At the HSE06 hybrid DFT level, NaIn3Sb2Te2 (P-4m2, No. 115) shows a calculated bandgap energy of 0.80 eV. According to DFT (PBEsol), Sn5S2Te3 (C2/m) (on the lattice of Ge5S2Te3) has a calculated bandgap energy of 0.00 eV. According to DSH, zinc-blende aluminum phosphide has a calculated bandgap energy of 2.51 eV. In experiments on it, the band gap is 2.45 eV (300 K, indirect absorption edge). According to DD-r²SCANH, FrLiS (Cmcm) has a calculated bandgap energy of 4.05 eV. At the DD-PBE0 level, zirconium titanate (C2, No. 5) (ε_biax = -1.5% in the (001) plane) shows a calculated bandgap energy of 4.32 eV. As measured, unstrained ZrTiO4 (alloy, Pbcn) has a band gap of 3.65 eV (diffuse reflectance at room temperature). According to SCAN, TaW3Mo3Al (R3, No. 146) (keeping the TaNb3Mo3Al lattice) has a calculated bandgap energy of 0.00 eV. At the r²SCANh+SOC level, MgCd3Te2SSe (Pm, No. 6) shows a calculated bandgap energy of 1.83 eV. According to r2SCAN meta-GGA, SrNbO3 (P4/mbm) has a calculated bandgap energy of 0.00 eV.